First-principles data

| Crystal | Space group | System | Functional | Remark | Result | measured |
|---|---|---|---|---|---|---|
| Na3YIn2S6 | C2/m, monoclinic | - | PET-OMAD-S (machine-learned potential) | - | average volume per atom 21 Å3/atom | - |
| Si3C | Imm2, orthorhombic | - | GGA-PBEsol | - | longitudinal wave speed cL in a polycrystal 9.193 km s⁻¹; S-wave velocity of the polycrystalline material 5.194 km s⁻¹; Debye temperature ΘD from the average sound velocity 701.4 K | - |
| fluorite CdF2 | Fm-3m | (111) surface, 9.3 Å film | rVV10 | - | calculated direct band gap 3.295 eV | bulk CdF2 (Fm-3m): smallest direct gap = 8.4 eV |
| AlGaP2 | P-4m2 | neutral Ga vacancy, 32-atom cell | GGA-PBEsol | doubtful: the moment doesn't fit the electron count, so bands are partly filled on this k-mesh | total spin magnetic moment of the cell 1.889 μ_B; maximum spin magnetic moment on a single atom 0.161 μ_B | - |